When RbIBr2 (rubidium dibromoiodide) (R-3m) (under uniaxial strain of +1.2% in the [0001] direction) is calculated with r2SCAN, the average volume per atom is 54.6 Å^3/atom. We ran r2SCAN on Ga8P4As3Sb (P3m1) and found that its average volume per atom is 22.2 Å^3/atom. We ran OFR2 on BiTe (bismuth monotelluride) (Fm-3m) and found that its average volume per atom is 32.7 Å^3/atom. Measurements on BiTe (Fm-3m) find a volume of 33.85 Å³/atom (diffraction). We ran CAM-B3LYP on ZnAuAgSiTe4 (I-4) and found that its average volume per atom is 30.1 Å^3/atom. We ran r2SCAN on CuAlPt2W2 (P21/m) ((001) biaxial strain, ε = -1%) and found that its average volume per atom is 14.6 Å^3/atom. When MgZn2S3 (P-3m1) is calculated with r2SCAN, the average volume per atom is 16.7 Å^3/atom. When B2 magnesia (at p = 8 GPa) is calculated with TPSS, the average volume per atom is 8.8 Å^3/atom. Experimentally, MgO (Fm-3m) at ambient pressure has a volume of 9.34 Å³/atom (300 K, diffraction). When SnPd2 (P63/mmc) is calculated with PBEsol, the average volume per atom is 16.4 Å^3/atom.